First-principles data

formula; symmetry; system; theory; remark; result; measured
HO8Sr9; I4/mmm, No. 139; (110) facet; r2SCAN+rVV10; -; surface energy 0.50 J/m²; -
BeCaO2; I-42d, No. 122; -; TASK; -; calculated band gap 6.36 eV; -
BBeTa; C2/m, No. 12; (101) facet; r2SCAN; -; surface energy 3.51 J/m²; -
Nb3C2Se; P63/mmc; -; PBEsol; -; volume 12.9 Å³ per atom; -
rhombohedral C3S; -; -; r2SCAN, at 300 K with vibrations; -; volume at 300 K with vibrations by r2SCAN 13.80 Å³ per atom; volume = 13.10 Å³/atom (diffraction)
trifluorosulfonium tetrafluoroborate; R3, No. 146; -; HSE06+D3; -; calculated band gap 7.87 eV; -
C4TaTi2V; I-4m2, No. 119; -; r2SCAN; -; "shear modulus 222 GPa; Young's modulus 531 GPa"; -
tantalum dioxide bromide; Im-3, No. 204; -; r2SCAN, of the electrons alone, at long wavelengths; -; "birefringence 0.000; refractive index 1.997"; -
B4MoRu; Pmmn, No. 59; -; r2SCAN; -; net magnetic moment 0.00 μB per atom; -
CaCo4P4Pr; P4/mmm, No. 123; (103) facet; r2SCAN; -; work function 3.73 eV; -
BrCaCsI3Na; Pnma, No. 62; -; r2SCAN; -; bulk modulus 13 GPa; -
CuGe3N4; Aea2, No. 41; -; r2SCAN+rVV10; -; net magnetic moment 0.00 μB per atom; -
NaSrCaGeN3; C2/m; -; r2SCAN; -; volume 15.2 Å³ per atom; -
BaGeO3; P-1; -; DD-r2SCANH with spin-orbit coupling; -; excess of the least direct gap over the band gap by DD-r2SCANH 0.00 eV; -
InO3Ta; Fd-3m, No. 227; (100) facet; r2SCAN; -; surface energy 0.97 J/m²; -
Ba2PN3; Cmce; -; r2SCAN+rVV10; -; net magnetic moment 0.00 μB per atom; -
LiAgBeSiTe4; I-4; -; r2SCAN; -; electronic permittivity by r2SCAN 7.79; -
Sr2SiB2O7; P-421m; -; HSE06; -; calculated least direct gap 7.10 eV; -
Be2C3Zr2; R-3m, No. 166; -; r2SCAN; -; net magnetic moment 0.00 μB per atom; -
ruthenium monosilicide; F-43m, No. 216; -; r2SCAN+rVV10; -; formation energy 0.32 eV per atom; RuSi (phase not stated): formation enthalpy = -0.347 eV/atom (298 K)
Cu3GeSe4; I-42m, No. 121; (001) facet; r2SCAN; -; surface energy 0.51 J/m²; -
Cu2NiTe4Zn; I-42m, No. 121; -; r2SCAN+rVV10; -; "shear modulus 11 GPa; Young's modulus 31 GPa"; -
InO18V7; P1, No. 1; temperature: 300; Boltzmann equation in the hybrid HSE06; -; "mean width of the phonons, as a share of their frequency, at 300 K by the Boltzmann equation in HSE06 5.87 %; share of the lattice thermal conductivity that is tunnelling between modes at 300 K by the Boltzmann equation in HSE06 48.08 %"; -
GaGeSi3As; P212121; (001) surface; r2SCAN; -; surface energy 1.11 J/m²; -
Co3Mn; P4/mmm, No. 123; -; phonons alone in PBEsol, with the spins held in order, at 300 K; -; "phonon-limited resistivity at 300 K 15.07 μΩ cm; phonon-limited mean free path of electrons at 300 K 14.7 nm"; -
Ti2TaGaH; P4/mmm; -; r2SCAN; the magnetic order is undecided; net magnetic moment 0.13 μB per atom; -
CdRh2Se4; Fd-3m; -; r2SCAN; -; "shear modulus 31 GPa; Young's modulus 84 GPa"; -
vanadium dioxide fluoride; Cc, No. 9; -; HSE06; -; calculated band gap 2.98 eV; -
Ba7Mn4O15; P21/c, No. 14; -; r2SCAN+U; -; bulk modulus 103 GPa; -
CHf2N; I41/amd, No. 141; spin-orbit: if heavy; the Boltzmann equation for a metal (on r2SCAN's electron-phonon coupling, with PBEsol's spin-orbit correction); -; "phonon-limited resistivity at 300 K 12.02 μΩ cm; phonon-limited resistivity at 300 K along the best direction in r2SCAN, with any correction for spin-orbit coupling 10.54 μΩ cm; ratio of the highest to the lowest resistivity by direction in r2SCAN, with any correction for spin-orbit coupling 1.58; mean free path of electrons at 300 K in r2SCAN, with any correction for spin-orbit coupling 10.4 nm; Drude lifetime of the electrons at 300 K in r2SCAN, with any correction for spin-orbit coupling 10.4 fs; resistivity at 300 K of a square wire 8 nm wide in r2SCAN, with any correction for spin-orbit coupling 18.9 μΩ cm"; -
Au3Cr7O12; P-31m, No. 162; -; r2SCAN+U; -; volume 11.2 Å³ per atom; -
BeS4Zn3; P-43m, No. 215; temperature: 300; r2SCAN; -; "lattice thermal conductivity in its best direction at 300 K by the Boltzmann equation in r2SCAN 18.13 W/(m K); mean lattice thermal conductivity with one isotope of each element at 300 K by the Boltzmann equation in r2SCAN 19.51 W/(m K); share of the heat-carrying phonons' scattering that is by four-phonon collisions at 300 K by the Boltzmann equation in r2SCAN 9.0 %; free path beyond which half of the heat is carried at 300 K by the Boltzmann equation in r2SCAN 161.3 nm; lattice thermal conductivity along a at 300 K by the Boltzmann equation in r2SCAN 18.13 W/(m K); lattice thermal conductivity along b at 300 K by the Boltzmann equation in r2SCAN 18.13 W/(m K)"; -